First-principles data

low quartz (silica), (0001)-plane biaxial strain: -1%
functional: PBE
remark: without LO-TO splitting
ω_max(Γ): 1134 1/cm
expt.: unstrained SiO2 (P3221): highest zone-centre phonon 1157 cm⁻¹ (1.5 K, infrared reflectivity fit)

TaSi2C3 (space group Cm)
functional: PBE
electronic DOS in a window of about ±0.4 eV centered on the Fermi energy: 0.267 states/eV per atom

LaPt2Si (space group R-3m)
functional: PET-OMat-S (machine-learned potential)
bulk modulus B: 118 GPa

gallium nitride, (10-10)-plane biaxial strain: +1.6%
functional: PBE
calculated band gap: 1.45 eV
expt.: unstrained GaN (wurtzite, P63mc): band gap 3.5 eV (300 K)

NbSnS4 (space group P2/m), -1.5% uniaxial strain along [010]
functional: PBE+D3(BJ)
calculated band gap: 0.00 eV

Ba2ZrSnO6 (space group P4/mmm)
functional: PBEsol
volume: 14.4 A^3/atom

ScPb2SbO6 (space group P4/mmm), P4/mmm ordering, 67% unlike pairs
functional: r2SCANh
remark: doubtful: it includes the strain energy of another functional's geometry
energy relative to the Fm-3m ordering: 45.19 meV/atom

Li6CoBi2 (space group P-62m)
functional: PBEsol
a-axis lattice constant: 7.905 angstrom
cell length c: 3.086 angstrom
D_calc: 5.156 g/cm³
mean nearest-neighbour distance: 2.743 angstrom